Simulation summary

We ran DFT (PBEsol) on a neutral Pb-on-Zr antisite in a sheet of PbZrS2F2 (24-atom cell) and found that its geometric thickness (center to center of the outermost atoms) is 6.105 Å, its mean radial displacement of the defect's first coordination shell (positive outward) is 0.542 Å and its displacement d_max of the most displaced host atom is 1.882 Å.

We ran HSE06@PBE on monoclinic Al3As4GaIn2Sb2 [Cm, #8] and found that its theoretical band gap is 1.17 eV.

When an atomically thin sheet of rhombohedral I6PbSn [R3, #146] (1 layer) is calculated with PET-OMAD-S+D3(BJ) (machine-learned potential), the ΔH_f is -0.65 eV/atom.

When CsTiBr3 [P63/mmc] is calculated with PET-OMat-S (machine-learned potential), the atomic volume is 33.4 Å^3/atom. Experiment gives CsTiBr3 (P63/mmc) a volume of 32.27 Å³/atom (diffraction).

We ran DFT (PBE) on a (111) film of Ta (about 13 Å thick) and found that its N(E) within ~0.2 eV of E_F is 1.299 states/eV per atom.

We ran PET-OMat-S (machine-learned potential) on Pd substituting for Ni (site 2 of 3) in FeNiB [Amm2] (1 in 8) and found that its ΔE_sub is 0.76 eV.

We ran DFT (PBEsol) on orthorhombic HfN5Ti2VZr [Imm2, #44] and found that its atomic volume is 10.2 Å^3/atom.

When an atomically thin sheet of AsBi3Sb2Se3Te6 is calculated with DFT (r2SCAN), the mixing energy relative to isostructural BiSbSeTe2 and BiAsSeTe2 sheets is 9.848 meV per atom.

When orthorhombic CN2Zr3 [Immm, #71] is calculated with DFT (PBEsol), the N(E) within ~0.2 eV of E_F is 0.293 states/eV per atom.

When orthorhombic ordered W0.5Mo0.5Si2 [Cmmm, #65] is calculated with rSCAN, the N(E) within ~0.4 eV of E_F is 0.098 states/eV per atom.

We ran DFT (PBEsol) on the (010) surface of Ge2Sb2Te5 [Cm] (12.0 Å film) and found that its surface formation energy is 0.23 J/m2.

When substitutional Ge on the P site (Ge_P) (next to 2 Cd and 2 Ta) in orthorhombic Cd2GaP4Ta [Pmm2, #25] (1 in 16) is calculated with optB88-vdW (remark: doubtful: it includes the strain energy of another functional's geometry), the ΔE_sub is 1.80 eV.

We ran DFT-LDA on rhombohedral ordered Mg0.2Cd0.4Zn0.4Te [R3m, #160] and found that its CBM effective mass is 0.07 mₑ.

We ran DFT (PBE) on a (0 1 0)-oriented surface of monoclinic Ba2LaNbO6 [C2/m, #12] (9.2 Å film) and found that its surface formation energy is 1.03 J/m2.

When Al2TeSe [R3m] is calculated with MACE-MPA-0+D3(BJ) (machine-learned potential), the atomic volume is 27.2 Å^3/atom.

When orthorhombic C5Hf2NbTa2 [Imm2, #44] is calculated with DFT (r2SCAN), the atomic volume is 11.6 Å^3/atom.

We ran DFT-LDA on substitutional In on the Ga site (In_Ga) (next to 1 Ga and 3 Se) in hexagonal ordered GaSe0.5S0.5 [P-6m2, #187] (1 in 16) (remark: doubtful: it includes the strain energy of another functional's geometry) and found that its ΔE_sub is 0.40 eV.

When a (11-20)-oriented surface of trigonal ordered In0.5Ga0.5N [P3m1, #156] (8.4 Å film) is calculated with vdW-DF2, the EA is 4.92 eV.

When a (1 1 0)-oriented surface of zinc-blende CSn (8.9 Å film, hydrogen-capped) is calculated with PBE0@PBE, the theoretical direct gap E_g,dir is 3.249 eV.

We ran DFT (PBE) on MgHg3ZnTe5 [Imm2] and found that its theoretical largest energy gap near the Fermi level is 0.386 eV and its theoretical energy separation between the highest filled and lowest empty states is 0.386 eV.

We ran r2SCAN+D3(BJ) on I-Cu2S4W and found that its unit-cell parameter a is 5.395 Å, its c is 10.05 Å, its ρ is 4.984 g/cm³, its average nearest-neighbor distance ⟨d_NN⟩ is 2.251 Å and its mean interlayer d-spacing is 5.027 Å. In experiments on it, a = 5.444, c = 10.069 Å (powder XRD).

We ran DFT-LDA on N substituting for S (next to 1 Zr) in Pb2ZrTiO4S2 [I4mm] (1 in 6) and found that its ΔE_sub is 2.49 eV.

When substitutional Zn on the Fe site (Zn_Fe) in tetragonal FeNi3 [I4/mmm, #139] (12.5% Zn) is calculated with DFT (PBE), the N(E) within ~0.4 eV of E_F is 1.017 states/eV per atom, the spin polarisation of the electronic states near the Fermi level is -56.65 %, the net spin magnetisation per cell is 33.15 Bohr magnetons and the largest single-site spin moment (m_max) is 2.820 Bohr magnetons.

We ran DFT (PBEsol) on a (1 1 0)-oriented surface of monoclinic ordered Na0.5Li0.5O2 [P2/m, #10] (7.6 Å film) and found that its average nearest-neighbor distance ⟨d_NN⟩ is 1.622 Å, its vertical distance between the film's topmost and bottommost nuclei is 6.008 Å and its shortest interatomic distance is 1.338 Å.